Calculated properties

GGA-PBEsol run on CeRuSiH (space group P4/nmm) finished: N(E) within ~0.4 eV of EF = 1.736 states/eV per atom, spin polarization near EF = 30.93 %, maximum spin magnetic moment on a single atom = 0.331 Bohr magnetons [expt.: ordered moment 1.68 μB (for Ce, 1.5 K, neutron powder diffraction)]
PBEsol0 run on CaSnZnCdO4 (space group Pm) finished: computed energy band gap = 2.2 eV
BLYP run on ordered MgS0.5Te0.5 (1 1 0) (space group I-42d), slab thickness = 10.7 Å finished: conduction band minimum below the vacuum level = 3.1 eV
r²SCAN run on BaPtSn3 intermetallic (space group Fmm2) finished: Debye temperature ΘD from the average sound velocity = 208.0 K
HSE run on Ba2IrAgN (space group P4/mmm), C substituting for N, 1 in 6 finished: N(E) within ~0.4 eV of EF = 0.340 states/eV per atom
HISS run on PdGa4Al intermetallic (space group I4/mcm), cadmium incorporated on the aluminum sublattice (CdAl), 12.5% Cd doping finished: N(E) within ~0.4 eV of EF = 0.202 states/eV per atom
LAK run on HgSnS (mercury tin sulfide) (space group P3m1), (11-20) facet, slab thickness = 9.9 Å (remark: doubtful: it includes the strain energy of another functional's geometry) finished: E_surf = 0.0 J/m^2
HSE run on CsInBr3 (cesium indium bromide) (space group P-1), selenium incorporated on the bromine sublattice (SeBr) (site 1 of 3), 1 out of 18 (remark: doubtful) finished: computed widest gap in the density of states around EF = 1.278 eV